Compound; Symmetry; measured; Method; Mean atomic volume [Å^3/atom]
rock-salt PbSe; -; volume = 28.71 Å³/atom (diffraction); optB88-vdW; 31
orthorhombic ordered In0.5Ga0.5Sb; Pmn21; -; GGA-PBE; 33
monoclinic Co3 Ge1 Mo3 Si2 Sn1; Pm; -; r²SCAN+rVV10; 14
orthorhombic Al2 Ti1; Cmmm; volume = 16.09 Å³/atom (diffraction); PET-MAD-S 1.6 (machine-learned potential); 16